compound; symmetry; system; functional; VBM depth below vacuum [eV]; experimental value
ordered In0.75Ga0.25P0.25As0.75; P3m1, No. 156; (11-20) surface, 6.3 Å film; r2SCAN meta-GGA; 5.50; -
ZnPS3; R-3, No. 148; nanosheet, 2 layers; DFT-LDA; 6.16; -
Fr2Ni3S4; Fmmm, No. 69; (110) surface, 10.1 Å film; HSE06 hybrid DFT; 3.80; -
ordered HfS1.5Se0.5; Pm, No. 6; nanosheet, 3 layers; r2SCAN+D3(BJ); 6.35; -
Mg2SSe; Pmmn; (010) surface, 10.6 Å film; DFT (PBEsol); 5.10; -
ordered In0.5Al0.5As0.25Sb0.75; P1, No. 1; (010) surface, 8.8 Å film; HSE06 hybrid DFT; 5.16; -
Mn2NiO8; P-3; sheet, 2 layers; DFT-LDA; 7.69; -
Sr2GeO4; Fddd; (010) surface, 10.4 Å film; HISS; 6.85; -
Cd4HgSeTe4; Cm; (010) surface, 6.8 Å film; HISS; 5.93; -
La2GaN3; C2/c, No. 15; (001) surface, 17.8 Å film; HSE06 hybrid DFT; 4.45; -
BaSbAsO6; P312, No. 149; (11-20) surface, 7.7 Å film; DFT-LDA; 6.77; -
Cs2In2As2O; C2/m; (010) surface, 10.8 Å film; DFT-LDA; 4.04; -
rocksalt tin selenide; Fm-3m, No. 225; (001) surface, 14.9 Å film; HSE06 hybrid DFT; 4.01; SnSe (orthorhombic (GeS-type, Pnma)): ionisation energy = 4.92 eV ((100) face, XPS secondary cut-off)
cadmium germanium nitride; -; (010)-oriented slab, about 14 Å thick (on the ordered crystal's own axes), with Zn for the outermost Cd; DFT (PBEsol); 6.16; -
HgZn3S3Te; P3m1; (11-20) surface, 4.0 Å film; DFT-LDA; 6.06; -
Ti2GeO6; C2/c; (110) surface, 7.7 Å film; DFT-LDA; 8.28; -
SiSbTe3; R-3; sheet, 4 layers; vdW-DF2; 4.77; -
KAg3Te2; C2/m, No. 12; (110) surface, 8.6 Å film; r2SCAN meta-GGA; 4.18; -
RbBrF2; R-3m, No. 166; (11-20) surface, 4.6 Å film; DFT (PBEsol); 6.47; -
BaAuSbTe3; P21/m, No. 11; (010) surface, 8.9 Å film; DFT (PBEsol); 4.41; -
InAsF6; R-3, No. 148; (11-20) surface, 11.4 Å film; DFT (PBEsol); 7.85; -
Ga2Al5N7; C2/m; (001) surface, 12.8 Å film; DFT-LDA; 5.53; -
In6P2As3Sb; P2/m, No. 10; (110) surface, 3.4 Å film; r2SCAN meta-GGA; 4.74; -
gadolinium(III) telluride; Pnma, No. 62; (100) surface, 17.9 Å film; HISS; 5.45; -